Computed values

- CoAu3Al6 (space group P3m1), (11-20)-oriented surface, 8.5 Å film: HSE06 (remark: doubtful: it includes the strain energy of another functional's geometry) E_surf 1.17 J m-2
- Sc8AgGa2 (space group C2/m), neutral Ga vacancy, 33-atom cell, from the pure elements: PET-MAD-S 1.6 (machine-learned potential) defect formation energy 1.96 eV
- YZrHCl (space group R3m), (11-20)-oriented surface, 5.3 Å film: r²SCAN D(E) averaged from about 0.2 eV below to about 0.2 eV above EF 0.931 states/eV per atom
- MgScTi4Ni6 (space group I4/mmm): optB88-vdW (remark: doubtful: it includes the strain energy of another functional's geometry) mixing energy relative to ScTi2Ni3 and MgTi2Ni3 in the P4/mmm structure -4.262 meV atom⁻¹
- Sc4In3AlN8 (space group Pmm2), neutral N vacancy (site 3 of 6), 32-atom cell: HSE06 computed energy separation between the highest filled and lowest empty states 0.000 eV
- YTaN2O (space group Pmc21), (010)-oriented surface, 6.1 Å film: r2SCAN+D3(BJ) IP 5.33 eV
- Be2Hg2STe3 (space group Pmm2): r2SCAN+D4 computed max. energy gap near EF 0.537 eV, computed energy separation between the highest filled and lowest empty states 0.537 eV
- InAl7As7Sb (space group Cm): HSE06 computed max. energy gap near EF 1.783 eV, computed energy separation between the highest filled and lowest empty states 1.783 eV
- Y2SbTe (space group R-3m): PBEsol average volume per atom 28.5 Å³ per atom
- Zn3SiGe2P6 (space group C2): r²SCAN computed band gap Eg 0.65 eV
- Sc2Bi2Sb2Te9 (space group Cm), free-standing 2D crystal, 2 layers: r2SCAN+rVV10 CBM depth below vacuum 4.23 eV
- VMnFeGa (space group F-43m): r²SCAN (remark: doubtful) net spin moment 1.09 μB/atom [experimental value: VMnFeGa (alloy, disordered L2_1-type Heusler, Fe/Mn mixed 50:50, Fm-3m): saturation moment per atom = 0.23 μB (5 K, isothermal magnetization)]
- Pd (space group R-3m), (0001)-oriented surface, 13.6 Å film: PBEsol E_surf 1.63 J m-2 [experimental value: Pd (fcc, Fm-3m): mean surface energy = 2.1 J/m²]
- Nb6Mn5Ru (space group Immm), (001)-oriented surface, 6.5 Å film: PBEsol net spin moment 0.39 μB/atom
- BaHf2O5 (space group C2/m), substitutional arsenic impurity at the oxygen site (site 3 of 8), 1 in 30: r²SCAN total magnetic moment per cell 1 μB, highest spin moment of any atom 0.411 μB
- YAg8 (space group I4/mmm), (100)-oriented surface, 8.8 Å film: rev-vdW-DF2 E_vac − EF 4.55 eV
- Co2RuNiCu3 (space group Amm2): r²SCAN net spin moment 0.85 μB/atom
- stannite Cu2CdGeSe4 (space group I-42m), Sb substituting for Se, 1 in 16: MS1 computed energy separation between the highest filled and lowest empty states 0.000 eV
- ZnO, substitutional platinum impurity at the zinc site, 1 in 18: HSE06 (remark: doubtful: it includes the strain energy of another functional's geometry) energy of substitution 5.27 eV
- MgCdSe2 (space group Cm): N12 average volume per atom 27.0 Å³ per atom
- VW8 (space group I4/mmm), (110)-oriented surface, 6.6 Å film: HSE06 (remark: doubtful: it includes the strain energy of another functional's geometry) E_surf 3.84 J m-2
- TlHgInCl6 (space group P312), neutral lithium at an interstitial site, 27-atom cell: r²SCAN max. displacement of host atoms 0.319 Å
- GeSiO4 (space group P-421m), (001) surface, 11.2 Å film: LDA IP 6.67 eV
- ZrTi4NbN6 (space group P3m1), neutral Zr-on-Ti antisite (site 1 of 4), 48-atom cell: r²SCAN (remark: doubtful: the cells may differ in a second way, such as a distortion that only some of them made, so their differences needn't come from the stated change) D(E) averaged from about 0.4 eV below to about 0.4 eV above EF 0.389 states/eV per atom